First-principles data

SCAN gives Al1 C1 N1 Si1 (P3m1) a mean atomic volume of 10.4 Å3/atom.

r2SCAN predicts that Ga1 Mn2 Ti1 (Fm-3m) (+2.4% (001) biaxial strain) (remark: doubtful) has a mean atomic volume of 14.6 Å3/atom.

SOGGA gives C1 Si1 Sn1 (P-3m1) a mean atomic volume of 17.5 Å3/atom.

PBEsol gives RbK2LaCl6 (R3) a mean atomic volume of 35.1 Å3/atom.

LDA gives Hg1 Mn1 S2 (P3m1) a mean atomic volume of 22.2 Å3/atom.

HISS gives As6 C6 Mn2 Os1 (P-31m) a mean atomic volume of 22.7 Å3/atom.

PET-MAD-S 1.6+D3(BJ) (machine-learned potential) gives Hf1 S4 Zr1 (C2/m) (-3% axial strain in the [010] direction) a mean atomic volume of 22.6 Å3/atom.

rMS-RPBEl gives Al1 Ca1 In1 O4 (P21/m) a mean atomic volume of 12.6 Å3/atom.

rMS-RPBEl predicts that Ag1 Fr1 S1 (Cmcm) has a mean atomic volume of 42.6 Å3/atom.

PET-OMAD-S (machine-learned potential) gives Al3 Ga1 N4 (R3m) a mean atomic volume of 10.7 Å3/atom.

PET-MAD-S 1.6 (machine-learned potential) predicts that Cd2Zn2STe3 (Amm2) has a mean atomic volume of 29.2 Å3/atom.

MACE-MPA-0 (machine-learned potential) predicts that O4 Pt1 Si1 (Cmmm) has a mean atomic volume of 9.7 Å3/atom.

HSE06 predicts that D022 VNi3 (+0.8% axial strain in the [001] direction) has a mean atomic volume of 10.8 Å3/atom. When unstrained VNi3 (I4/mmm) is measured, the volume is 11.14 Å³/atom (diffraction).

r2SCAN predicts that Ge1 O8 Zr3 (I-42m) (+2% (110) biaxial strain) has a mean atomic volume of 11.3 Å3/atom. Measurements on unstrained Ge1 O8 Zr3 (I-42m) find a volume of 10.91 Å³/atom (diffraction).

MS1 gives Ga1 N4 Sc3 (Cmmm) a mean atomic volume of 11.2 Å3/atom.

PBEsol gives PtAl (P3m1) a mean atomic volume of 15.0 Å3/atom.

HSE06 gives Sc3SeO2 (Immm) a mean atomic volume of 14.2 Å3/atom.

MACE-MPA-0 (machine-learned potential) gives Al3 Fe1 Pd2 (P-3m1) (remark: not the ground state) a mean atomic volume of 13.4 Å3/atom.

PET-OMat-S (machine-learned potential) gives scheelite-type strontium molybdate a mean atomic volume of 15.2 Å3/atom. Experiment gives it a volume of 14.59 Å³/atom (diffraction).

optB86b-vdW gives Pt2CoAl (P4/mmm) a mean atomic volume of 13.7 Å3/atom.

r²SCAN+rVV10 gives AlNiCu4 (P4/mmm) a mean atomic volume of 11.6 Å3/atom.

MACE-MPA-0 (machine-learned potential) predicts that RhPt3 (P4/mmm) has a mean atomic volume of 15.3 Å3/atom.

HISS predicts that F2 Fe2 O1 Pb2 S2 (I4/mmm) has a mean atomic volume of 16.7 Å3/atom.

Hartree-Fock predicts that Hg4ZnS5 (I-4m2) (+0.5% uniaxial strain along [100]) has a mean atomic volume of 26.6 Å3/atom.